Calculated properties

Compound; Space group; System; Functional; Remark; Result; expt.
Mn₄ZnO₈; #12; -; CHGNet 0.3.0 (machine-learned potential); -; average volume per atom 11.9 Å3/atom; -
GeBi₂Te₄; -; 2D sheet, +2% biaxial strain in its plane; PBEsol; -; minimum optical phonon frequency ω_min at the Γ point (imaginary modes negative) 30.70 1/cm; -
monoclinic TiO; -; -; PBE; -; average volume per atom 10.9 Å3/atom; volume = 10.80 Å³/atom (diffraction)
4H-Si; #194; +2% biaxial strain in the (11-20) plane; CHGNet 0.3.0 (machine-learned potential); -; "strain energy per atom 5.104 meV/atom; average in-plane stress (σ_xx + σ_yy)/2 (tensile > 0) 1.688 GPa"; -
Mn3Fe3Ga2; Amm2; -; SevenNet-0 (machine-learned potential); without LO-TO splitting; highest Γ-point phonon frequency 255 1/cm; -
SrZnRuO₄; #107; -; PBE; -; density of states N(E) averaged over approximately E_F ± 0.2 eV 0.466 states/eV per atom; -
ScInN2; P-3m1; -; LDA; -; average volume per atom 11.6 Å3/atom; -
τ-AlMn; -; -; r2SCAN+rVV10; -; "density of states N(E) averaged over approximately E_F ± 0.2 eV 0.512 states/eV per atom; average v_F 4.879 10⁵ m/s; spin polarization ratio near the Fermi energy -47.76 %; largest on-site spin moment 2.724 μ_B"; AlMn (τ, P4/mmm): ordered moment = 1.94 μB (for Mn)